DFT results

tetragonal TiVO4 in I-4m2, #119, initial space group I-4m2 by WC → magnetic moment 0.2 μB/atom
trigonal InAl2Sb3 in P3m1, #156, under 4.5 GPa pressure by HSE06@PBE → calculated bandgap 1.4 eV
triclinic ScTaO4 in P-1, #2, +1.5% strain along [100], no Poisson relaxation by HSEsol → calculated bandgap 4.9 eV
FeAlO3 in R32, at 2 GPa by rigid-ion Morse (force field) → lowest zone-centre optic mode frequency (negative when imaginary) 230.7 1/cm
ZnIn2Te4 in I-4 by HSE06@PBE → calculated smallest direct gap 1.583 eV; vs experiment: smallest direct gap = 1.87 eV (reflectivity)
L21 TmAg2In by MACE-MPA-0 (machine-learned potential) → volume per atom 21 Å^3/atom; vs experiment: volume = 20.24 Å³/atom (diffraction)
rhombohedral CuIn3 in R-3m, #166 by SevenNet-l3i5 (machine-learned potential) → E_form 0.1 eV atom⁻¹
lime (CaO) by HSE06@PBE → calculated bandgap 5.6 eV; vs experiment: band gap = 7.0 eV (NaCl type, approximate value)
trigonal Sn6C5Ge in P3m1, #156 by rev-vdW-DF2 → E_form 0.8 eV atom⁻¹
Si11GeN16 in P1, +2% uniaxial strain along [001] by r2SCAN → strain energy 4.503 meV/atom, uniaxial normal stress (compression negative) 7.101 GPa
YFe4Al8 in I4/mmm by PBEsol → DOS within ~0.4 eV of EF 0.571 states/eV per atom, degree of spin polarisation around EF -26.70 %, maximum site-projected spin moment 1.367 μ_B
In6TeS5, isolated sheet, +0.75% uniaxial strain along the shortest lattice vector by HSE06@PBE → calculated bandgap 2.6 eV
Cs4Fe3CoF12 in R-3m by PBE+U → volume per atom 17 Å^3/atom
trigonal InB5N6 in P3m1, #156 by r2SCAN+D3(BJ) → DOS within ~0.4 eV of EF 0.132 states/eV per atom
Ni3HgC in Pm-3m by PBE → volume per atom 12 Å^3/atom
Ba2RuTaO6 in Fm-3m by LDA → magnetic moment 0.1 μB/atom
cubic antiperovskite Na3OI by PBE+D3 → calculated smallest direct gap 2.115 eV
δ′-Ti2N by LDA → density 5.036 g cm⁻³, ⟨dNN⟩ 2.016 Å, lattice constant a 4.077 Å, c-axis length 8.708 Å, mean distance between the titanium site and the 3 closest atoms 2.035 Å; vs experiment: a = 4.149, c = 8.786 Å (powder neutron diffraction); Ti2N (P42/mnm): density = 4.913 g/cm³ (X-ray density)
orthorhombic PbZrO3 in Amm2, #38, +1.5% isotropic strain within the (100) plane by PBEsol → lattice constant a 4.071 Å, b lattice parameter 5.949 Å, c-axis length 6.087 Å, density 7.804 g cm⁻³, ⟨dNN⟩ 2.092 Å, d_min(Pb–first shell) 2.336 Å; vs experiment: PbZrO3 (Amm2): a = 4.134, b = 5.89, c = 5.897 Å (diffraction, on the paper's own axes); unstrained PbZrO3 (Pbam): density = 8.3 g/cm³
AlB3N2Sb2 in Cm by PET-MAD-S 1.6 (machine-learned potential) → E_form 0.2 eV atom⁻¹
HfCoSi in F-43m by PBEsol → K0 166 GPa
trigonal Sn2S2SeTe in P3m1, #156 by PBE+D3(BJ) → calculated bandgap 0.0 eV
monoclinic Cd4S3Se in Cm, #8 by PBE → d_min(Se–first shell) 2.651 Å, distance from selenium to the furthest atom in its first coordination sphere 2.670 Å
Na7Ni5AgO10 in Cm by r2SCAN → magnetic moment 0.2 μB/atom
orthorhombic ZrTiO4 in Cmmm, #65, under uniaxial strain of +1.5% in the [001] direction by rigid-ion Morse (force field) → strain energy 2.698 meV/atom, uniaxial normal stress (compression negative) 4.944 GPa
C49 TiSi2 in Cmcm by PET-MAD-S 1.6 (machine-learned potential) → ΔE relative to Fddd -23.91 meV/atom
B4 MgO, under uniaxial strain of -0.8% in the [1-100] direction by MACE-MPA-0+D3(BJ) (machine-learned potential) → volume per atom 12 Å^3/atom; vs experiment: unstrained MgO (Fm-3m): volume = 9.35 Å³/atom (300 K, diffraction)
orthorhombic TiSi in Cmmm, #65, +2.25% isotropic strain within the (001) plane by r2SCAN → volume per atom 15 Å^3/atom
orthorhombic ZnZr2NiIn in Cmmm, #65 by SCAN → DOS within ~0.2 eV of EF 0.536 states/eV per atom
hexagonal MnTe in P6_3/mmc, #194 by LDA (VWN) → magnetic moment 0.0 μB/atom
hexagonal SnSSe in P6_3mc, #186 by PBE+D3(BJ) → E_form -0.2 eV atom⁻¹
monoclinic GeSiCSn in Cm, #8 by AM05 → volume per atom 18 Å^3/atom